First-principles data

crystal & space group & lab value & theory & remark & formation energy from the elements [eV atom⁻¹] \\
\hline
HfVSi2 & Pmmm & - & PBE & - & -0.31 \\
Fe$_3$CoNi$_8$ & Pmmm, no. 47 & - & MACE-MPA-0 (machine-learned potential) & - & -0.08 \\
WRuIr$_2$O$_8$ & Cmmm, no. 65 & - & PBE & - & -1.18 \\
rutile VO2 & P42/mnm & formation enthalpy = -713 kJ/mol (tetragonal) & PBE & - & -2.37 \\
CoCu & Pm-3m, no. 221 & - & WC & - & 0.28 \\
ordered Pt$_2$Ge$_{0.5}$Si$_{0.5}$ & P-6, no. 174 & - & PBE & doubtful: it includes the strain energy of another functional's geometry & -0.47 \\
ordered Mg$_{0.5}$Zn$_{0.5}$Cl$_2$ & P-4m2, no. 115 & - & PET-MAD-S 1.6+D3(BJ) (machine-learned potential) & - & -1.76 \\
cubic germanium monotelluride & - & GeTe (R3m): formation enthalpy = -49.6 kJ/mol (at 298 K) & PBE & - & -0.07 \\